Task: estimate the RS-DDH result for an Y_{Ga}^{×} center in Ga1 I4 Y1 (C2/m) (36-atom cell) (remark: doubtful: the k-mesh, or the interpolation on it, may be too coarse).
Answer: calculated largest energy gap near the Fermi level 1.526 eV

Task: estimate the r2SCAN+rVV10 result for a Sc_{Ca} center in ilmenite-type calcium tin oxide (1 in 14).
Answer: calculated largest energy gap near the Fermi level 3.581 eV and calculated ε(lowest unoccupied) − ε(highest occupied) 0.000 eV
Measurements on undoped CaSnO3 (R-3) find a band gap of 4.4 eV (powder, optical absorption).